r2SCAN run on FePtP₆ (C2/m) finished: magnetic moment per atom = 0.0 μB per atom
r2SCAN run on K₃AgCl₄ (R3m) finished: e33,max = 0.25 C/m², maximum longitudinal piezoelectric strain coefficient = 8.7 pC/N, largest g33 over all crystal orientations = 196.3 mV m/N, highest piezoelectric charge constant in shear = 14.5 pC/N, hydrostatic piezoelectric coefficient dh = 13.8 pC/N, maximum electromechanical coupling coefficient k_t² = 4.1 %
r²SCAN, of the electrons alone, at long wavelengths run on LiSrN (Pnma) finished: refractive index = 2.393, Δn = 0.015
r²SCAN+rVV10 run on Ba2ScPaO6 (R-3) finished: mean atomic volume = 15 Å³/atom
r2SCAN run on Li₂V₃Os₃ (R32) finished: mass density = 11.99 g/cm^3, atomisation energy per atom = 5.19 eV per atom, electronic DOS g(EF) = 0.525 per eV per atom
r2SCAN run on SrCaNH (R3m) finished: mean atomic volume = 18 Å³/atom
r2SCAN run on MgBe₂N₂ (P3̄m1) finished: magnetic moment per atom = 0.0 μB per atom
r2SCAN run on La4PaRu2 (C2/c) finished: mean atomic volume = 29 Å³/atom
HSE06 run on Mg₃TeO₆ (R3) finished: formation energy = -2.2 eV per atom
r²SCAN+D4 run on HgCN₂ (P2₁/c) finished: total (electronic + ionic) dielectric constant = 11
HSE06 run on RbNbB₂O₆ (Pmn2₁) finished: calculated electronic band gap = 4.8 eV
r2SCAN run on NbNiSi (Pnma) finished: bulk elastic modulus = 222 GPa
HSE06+D3 run on Hg₃Se₂Br₂ (Pmc2₁) finished: calculated Eg^dir = 0.75 eV, mass density = 7.18 g/cm^3, ΔE vs. competing phases = 76 meV/atom; vs experimental value: Hg3Se2Br2 (C2/m): band gap 2.22 eV (direct); Hg3Se2Br2 (monoclinic, C2/m): density 7.577 g/cm³ (calculated from lattice parameters)
the Bethe-Salpeter equation (on r²SCAN's bands) run on β-Sb₂O₃ finished: BSE binding energy of the lowest singlet exciton = 0.209 eV, splitting between the lowest singlet and the first non-dark singlet = 0.000 meV, energy of the lowest singlet exciton relative to the lowest triplet = 56.9 meV
r²SCAN+rVV10 run on ordered Cs₂TeSe₁.₅S₀.₅ (P1) finished: mass density = 4.64 g/cm^3, atomisation energy per atom = 2.97 eV per atom
a learned potential, which relaxed it where DFT didn't run on TlTi2CS2 (P-3m1) finished: relaxed volume (MLIP only) = 16.23 Å³/atom, formation energy ΔEf predicted by a machine-learned interatomic potential (MLIP) for its own relaxed structure = -1.026 eV per atom, ML-potential energy above competing phases at the potential's own optimised structure = 88 meV/atom
r2SCAN run on Y₂Re₃Ir (P6₃/mmc) finished: mean atomic volume = 18 Å³/atom
the Bethe-Salpeter equation (on r²SCAN's bands) run on HgCrF₈ (P1̄) finished: BSE binding energy of the lowest singlet exciton = 0.315 eV, energy of the lowest singlet exciton relative to the lowest triplet = 65.8 meV
r2SCAN run on CsPtAg (P6̄m2) finished: magnetic moment per atom = 0.0 μB per atom
PBEsol run on AlRhO₃ (P6₃/mmc), temperature: 300, grain: 20 finished: lattice thermal conductivity along the most conductive direction at 300 K from the Boltzmann transport equation with PBEsol = 131.31 W/mK, smallest eigenvalue of κ_lat (PBEsol, phonon BTE, T = 300 K) = 39.53 W/mK, ratio of highest to lowest directional lattice thermal conductivity at 300 K from the Boltzmann transport equation with PBEsol = 3.32, PBEsol-BTE mean phonon thermal conductivity at 300 K neglecting phonon-isotope scattering = 100.86 W/mK, phonon ⟨Γ/ω⟩ at 300 K (PBEsol, BTE) = 0.4 %, interband tunnelling share of κ_lat at 300 K (Boltzmann equation, PBEsol functional) = 0.0 %
PBEsol run on TaC (P6₃/mmc) finished: smallest principal value of the phonon-limited resistivity tensor at 300 K = 17.36 μΩ·cm, ratio of the largest to the smallest principal resistivity = 1.32, phonon contribution to the electrical resistivity at 77 K (Ziman formula) = 2.03 μΩ·cm, phonon-limited TCR at 300 K = 0.44 % per K, τ_Drude(300 K) = 17.5 fs, PBEsol plasma energy = 3.85 eV; vs experimental value: TaC (Fm-3m): plasma energy 7.9 eV (fit to optical phase data)
r2SCAN run on NaN₃ (I4/mcm) finished: mean atomic volume = 12 Å³/atom
r²SCAN+rVV10 run on Cs₆LiPb₈ (R3̄) finished: magnetic moment per atom = 0.1 μB per atom
PBEsol, harmonic run on RuRhSb₂ (P2₁/m), element: Sb finished: softest optical mode frequency at q = 0 in GGA-PBEsol (negative if unstable) = 83 cm^-1, PBEsol maximum zone-center phonon frequency without the nonanalytic term = 245 cm^-1, min ωph(q) over cell-doubling q (PBEsol, < 0 if imaginary) = 60 cm^-1, GGA-PBEsol frequency of the leading phonon instability (negative, 0 if absent) = 0 cm^-1, PBEsol highest phonon frequency ω_max = 254 cm^-1, mean vibrational frequency calculated with the PBEsol functional = 159 cm^-1
phonons alone in PBEsol, at 300 K run on Hf3HgB4 (P-6m2) finished: electron mean free path at 300 K = 17.7 nm
r²SCAN+rVV10 run on CsGaS₂-mC16 finished: mean atomic volume = 30 Å³/atom; vs experimental value: volume 30.83 Å³/atom (diffraction)
r2SCAN run on CsCl-type LiHg (Pm-3m) finished: formation energy = -0.4 eV per atom; vs experimental value: formation enthalpy -20.8 kcal/mol
r2SCAN run on Heusler Ru₂MnSi finished: highest magnetic moment on any atom = 3.29 Bohr magnetons, Js = 0.00 T, absolute spin polarisation at the Fermi level = 0.0 %, lowest energy among non-FM spin configurations, referenced to FM = -79 meV per magnetic atom
perturbation theory (r²SCAN) run on Ba₂Mg₂SnN₄ (Ibam), temperature: 300, bands: hse06, carriers: electrons, doping: 19 finished: ε∞ used in AMSET = 6.1
r²SCAN+rVV10 run on BaCdBiP (I4/mmm) finished: mean atomic volume = 29 Å³/atom
HSE06 run on LiTl₂VO₄ (Cmc2₁) finished: calculated Eg^dir = 4.31 eV, calculated band-gap energy (incl. SOC) = 3.98 eV
phonons alone in PBEsol, at 300 K run on LiN (Immm) finished: electron mean free path at 300 K = 8.9 nm